First-principles data

At the PET-OMAD-S (machine-learned potential) level, CaScB₄ (calcium scandium boride) in P6/mmm shows a K_0 of 145 GPa.

At the DFT-PBEsol level, AgAlGaNaO₄ in I4̄ shows a K_0 of 101 GPa.

According to DFT-PBEsol, Cu₆Zn₅Al intermetallic in Cmmm has a K_0 of 137 GPa.

According to EAM (force field), CoPtNi₂ intermetallic in I4̄m2 has a K_0 of 201 GPa.

According to DFT-PBEsol, ZrPt₄Pd intermetallic in Cmcm has a K_0 of 245 GPa.

At the DFT-PBEsol level, Co2Ni3 in C2/m shows a K_0 of 236 GPa.

According to DFT-PBEsol, BaAuIn₂Si (barium gold indium silicide) in I4mm has a K_0 of 62 GPa.

According to EAM (force field), CoNi₃Cu₆ intermetallic in C2 has a K_0 of 131 GPa.

At the r2SCAN+D3(BJ) level, Ga₂In₂SSe₂Te in Pm shows a K_0 of 26 GPa.

At the PET-OMat-S (machine-learned potential) level, In₂S₂Se₂Zn in Cmm2 shows a K_0 of 37 GPa.

Experimentally, VO2 (monoclinic M1, P21/c) has a bulk modulus of 194 GPa (single crystal, 300 K, single-crystal XRD equation of state). According to MACE-MPA-0 (machine-learned potential), VO2 in C2/m has a K_0 of 150 GPa.

According to DFT-PBEsol, Sc₄IrCoNi₂ intermetallic in R3̄m has a K_0 of 137 GPa.

At the GFN1-xTB (tight binding) level, C₄GeSi₃ in Amm2 shows a K_0 of 184 GPa.

According to HSE06+D3(BJ), AlGaSe₂ (aluminum gallium selenide) in Cm has a K_0 of 36 GPa.

At the PET-OMat-S (machine-learned potential) level, La₃PSe₂ in C2/m shows a K_0 of 66 GPa.

At the DFT-PBEsol level, NaRuPb₂O₆ (sodium ruthenium lead oxide) in P2₁/c (remark: doubtful) shows a K_0 of 80 GPa.